First-principles data

HSE06@PBE predicts that YAuO2 (#194) (ε_[11-20] = +1.5%, uniaxial) has a theoretical bandgap of 3.3 eV. DD-PBE0 predicts that SrCaMgPAs (#36) (+2.4% isotropic strain within the (100) plane) has a theoretical bandgap of 1.9 eV. HSE06 predicts that Pb5CdSeTe5 (#156) (-1.6% isotropic strain within the (0001) plane) has a theoretical bandgap of 0.8 eV. PBEsol+DMFT gives Fe2TeSeS2 (Pm) (+2% biaxial strain in the (100) plane) a theoretical bandgap of 0.0 eV. rev-vdW-DF2 predicts that La2WO6 (#31) (biaxially strained by -2.25% in the (001) plane, cell otherwise fixed) has a theoretical bandgap of 2.9 eV. HSEsol predicts that a two-dimensional (2D) nanosheet of titanium trichloride has a theoretical bandgap of 2.5 eV. GW (G₀W₀@PBEsol) gives ordered Sn0.5Ge0.5Se (#31) a theoretical bandgap of 0.8 eV. HSE06 gives Sn3Ge2Si7 (#156) a theoretical bandgap of 0.7 eV. PBE0@PBE gives K3SeO4F (#140) a theoretical bandgap of 6.9 eV. LMBJ predicts that 3R-CuCNS (-3% isotropic strain within the (10-10) plane) has a theoretical bandgap of 2.9 eV. Experimentally, unstrained CuCNS (beta, hexagonal (rhombohedral), R3m) has a band gap of 3.6 eV (powder, UV-visible absorption). SOGGA gives double perovskite Ba2FeMoO6 (Fm-3m) (-0.8% biaxial strain in the (110) plane) a theoretical bandgap of 0.0 eV. HSE06@PBE gives Tl3SeO4F (I4/mcm) (on the lattice of K3SeO4F) a theoretical bandgap of 3.8 eV.